Simulation summary

Formula & Space group & System & Method & Result & expt. \\
\hline
Ni11Ge2Te4 & No. 99 & - & rVV10 & a-axis length 3.759 Å; cell length c 19.20 Å; crystal density 7.962 g/cm³; average nearest-neighbour interatomic distance 2.531 Å; shortest Ni–neighbor distance in the first coordination shell 2.516 Å; d_max from Ni to its first coordination shell 2.705 Å & - \\
ZrCl4 & No. 13 & pressurized to 4 GPa & r2SCAN+D3(BJ) & a-axis length 5.955 Å; unit-cell parameter b 6.896 Å; cell length c 5.988 Å; crystal density 3.335 g/cm³; average nearest-neighbour interatomic distance 2.374 Å; shortest Zr–neighbor distance in the first coordination shell 2.307 Å & ZrCl4 (P2/c): a = 6.361, b = 7.407, c = 6.256 Å (X-ray diffraction, on the paper's own axes); ZrCl4 (monoclinic, P2/c) at ambient pressure: density 2.8 g/cm³ \\
Tl9Sb2AsS9 & No. 156 & - & DFT (PBE) & a-axis length 9.831 Å; cell length c 7.551 Å; crystal density 6.428 g/cm³; average nearest-neighbour interatomic distance 2.683 Å; shortest As–neighbor distance in the first coordination shell 2.288 Å; d_max from As to its first coordination shell 2.288 Å & - \\
BaMo2As2 & I4/mmm & - & DFT (PBE) & a-axis length 3.928 Å; cell length c 14.54 Å; crystal density 7.094 g/cm³; average nearest-neighbour interatomic distance 2.757 Å & - \\
anti-CdI2-type Ta2C & - & (0001)-plane biaxial strain: +1.2% & DFT (PBEsol) & a-axis length 3.134 Å; cell length c 4.891 Å; crystal density 14.92 g/cm³; average nearest-neighbour interatomic distance 2.191 Å; shortest C–neighbor distance in the first coordination shell 2.191 Å; d_max from C to its first coordination shell 2.191 Å & unstrained Ta2C (P-3m1): a = 3.094, c = 4.918 Å, density 15.1 g/cm³ (298 K) \\
NbMoS3Se & No. 156 & - & rev-vdW-DF2 & a-axis length 3.280 Å; cell length c 12.33 Å; crystal density 5.262 g/cm³; average nearest-neighbour interatomic distance 2.465 Å; shortest Se–neighbor distance in the first coordination shell 2.544 Å; d_max from Se to its first coordination shell 2.544 Å & - \\
Sc5AlN6 & No. 10 & ε_[001] = -1%, uniaxial & DFT (PBEsol) & a-axis length 5.423 Å; unit-cell parameter b 3.126 Å; cell length c 7.562 Å; crystal density 4.350 g/cm³; average nearest-neighbour interatomic distance 2.181 Å; shortest N–neighbor distance in the first coordination shell 2.132 Å & - \\
CaAl2ZrO6 & R32 & at 1.5 GPa & DFT (PBEsol) & a-axis length 5.197 Å; cell length c 12.48 Å; crystal density 4.800 g/cm³; average nearest-neighbour interatomic distance 1.928 Å; shortest Al–neighbor distance in the first coordination shell 1.848 Å; d_max from Al to its first coordination shell 1.921 Å & - \\
AuB3P3 & No. 6 & - & DFT (PBE) & a-axis length 5.653 Å; unit-cell parameter b 4.156 Å; cell length c 5.688 Å; crystal density 4.612 g/cm³; average nearest-neighbour interatomic distance 1.854 Å; lattice angle β of the conventional cell 119.7 degrees & - \\
CuZnSn2O6 & No. 146 & - & DFT (PBE) & a-axis length 5.365 Å; cell length c 14.22 Å; crystal density 6.496 g/cm³; average nearest-neighbour interatomic distance 2.061 Å; shortest Sn–neighbor distance in the first coordination shell 2.063 Å; d_max from Sn to its first coordination shell 2.160 Å & - \\
Nb2ZrO6 & No. 71 & - & DFT (PBE) & a-axis length 3.568 Å; unit-cell parameter b 5.012 Å; cell length c 10.65 Å; crystal density 6.503 g/cm³; average nearest-neighbour interatomic distance 2.163 Å; shortest O–neighbor distance in the first coordination shell 2.156 Å & - \\
Gd4CoAl & No. 216 & - & PBE+U & a-axis length 13.50 Å & - \\
TiPtSi & No. 216 & - & DFT (PBE) & a-axis length 5.899 Å; crystal density 8.768 g/cm³; average nearest-neighbour interatomic distance 2.554 Å; shortest Pt–neighbor distance in the first coordination shell 2.554 Å; d_max from Pt to its first coordination shell 2.554 Å & - \\
Nb4AsP3 & No. 5 & - & DFT (PBE) & a-axis length 4.775 Å; unit-cell parameter b 11.50 Å; cell length c 4.775 Å; crystal density 6.832 g/cm³; average nearest-neighbour interatomic distance 2.547 Å & - \\
Ba2SI2 & No. 72 & - & DFT (PBE) & a-axis length 8.704 Å; unit-cell parameter b 13.49 Å; cell length c 7.856 Å; crystal density 4.036 g/cm³; average nearest-neighbour interatomic distance 3.210 Å; shortest Ba–neighbor distance in the first coordination shell 2.992 Å & - \\
Bi2SbTe3 & No. 164 & (0001)-plane biaxial strain: -0.8% & DFT (r2SCAN) & a-axis length 4.718 Å; cell length c 10.13 Å; crystal density 7.848 g/cm³; average nearest-neighbour interatomic distance 3.194 Å; shortest Sb–neighbor distance in the first coordination shell 3.173 Å; d_max from Sb to its first coordination shell 3.173 Å & - \\